DFT results

DFT-LDA predicts that LaY (P-6m2) has a calculated band gap of 0.0 eV. Experiment gives LaY (phase not stated) a band gap of 0 eV (a metal, no gap).

GGA-PBE predicts that ordered Ga₀.₅Al₀.₅As (P4̄m2, No. 115) (on the lattice of GaAlP2) has a calculated band gap of 1.2 eV.

HSE06@PBE predicts that Na₂ZnGeO₄ (C222₁, No. 20) has a calculated band gap of 4.5 eV.

r²SCAN predicts that AuCu₂ (I4/mmm, No. 139) (+1% uniaxial strain along [110]) has a calculated band gap of 0.0 eV.

HSE03 predicts that PbHgSeTe (R3m) has a calculated band gap of 0.0 eV.

HSE03 predicts that ordered Ba₀.₅Sr₀.₅ZrO₃ (R3m, No. 160) has a calculated band gap of 4.7 eV.

r²SCAN predicts that Sr2HfSnO6 (I4/m) has a calculated band gap of 5.0 eV.

HSE predicts that NiSb3 (Im-3) (on the lattice of RhSb3) has a calculated band gap of 0.0 eV.

revTPSS predicts that SrAl2TiO6 (Imm2) has a calculated band gap of 2.2 eV.

SCAN predicts that Nb₃V₃C₄ (P4mm, No. 99) (at 2.5 GPa) has a calculated band gap of 0.0 eV.

PBE0 gives Ge₃Si₁₁ (R3m, No. 160) a calculated band gap of 1.6 eV.

GGA-PBE gives La₂FeAlO₆ (I4/m, No. 87) (+3% biaxial strain in the (110) plane, other dimensions held) (remark: doubtful: the cells may be in different spin or electronic states, so their differences needn't come from the stated change) a calculated band gap of 0.5 eV.

rSCAN gives BAlN2 (P3m1) a calculated band gap of 4.5 eV.

r²SCAN gives K₂ZrMoO₆ (P4/mmm, No. 123) a calculated band gap of 0.0 eV.

HSE06@PBE gives ordered W₀.₇₅Mo₀.₂₅Se₁.₂₅Te₀.₇₅ (P3m1, No. 156) a calculated band gap of 1.1 eV.

GGA-PBEsol gives W₃Mn₃B₄ (Amm2, No. 38) a calculated band gap of 0.0 eV.

HSE gives α-Si₃N₄ (P31c, No. 159) (-2% biaxial strain in the (0001) plane) a calculated band gap of 6.5 eV. Experimentally, unstrained Si3N4 (P31c) has an optical gap of 5.6 eV (powder, diffuse reflectance edge).

RPBE+D3 gives CuInAsCl (R3m, No. 160) a calculated band gap of 0.0 eV.

WC predicts that rutile VO2 (P42/mnm) (spins alternating (001) planes) has a calculated band gap of 0.0 eV. In the lab, VO2 (phase not stated) shows a band gap of 0.6 eV (approximate value).

PBE0@PBE predicts that 2H-PbI2 (P-3m1) has a calculated band gap of 3.5 eV. Measurements on PbI2 (P-3m1) find a band gap of 2.32 eV (298 K, direct).

GGA-PBE predicts that GaBAl₄N₆ (Cm, No. 8) has a calculated band gap of 3.9 eV.

vdW-DF-cx predicts that WPtSe₄ (P3m1, No. 156) has a calculated band gap of 0.0 eV.

WC+SOC predicts that Fe (I4/mmm, No. 139) has a calculated band gap of 0.0 eV. Experiment gives Fe (Im-3m) a band gap of 0 eV (a metal, no gap).

mBJ gives Cu₂ZnSnSe₄ (I4̄2m, No. 121) a calculated band gap of 0.2 eV. Experimentally, Cu2ZnSnSe4 (kesterite) has a band gap of 1.0 eV (direct).

HSE gives Zr2Sn3O10 (Cmmm) a calculated band gap of 3.9 eV.

PBE0@PBE predicts that GaAl₅As₆ (Pmm2, No. 25) (+2% uniaxial strain along [010]) has a calculated band gap of 2.6 eV.

HSE06@PBE predicts that B₆O (R3̄m, No. 166) has a calculated band gap of 2.8 eV.

GGA-PBE gives TiMoN₂ (P6̄m2, No. 187) (-1% biaxial strain in the (0001) plane) a calculated band gap of 0.0 eV.

HSE gives Ba₃ZrTi₂O₉ (P4mm, No. 99) (at 20 GPa) a calculated band gap of 3.4 eV.

DFT-LDA predicts that InS (P6₃/mmc, No. 194) (on the lattice of InSe) has a calculated band gap of 0.2 eV. When unstrained InS (orthorhombic, Pnnm) is measured, the band gap is 1.9 eV.

GGA-PBEsol gives V₂GaN (P6₃/mmc, No. 194) (+2% uniaxial strain along [0001], other dimensions held) a calculated band gap of 0.0 eV.

vdW-DF gives WReS4 (R3m) a calculated band gap of 0.0 eV.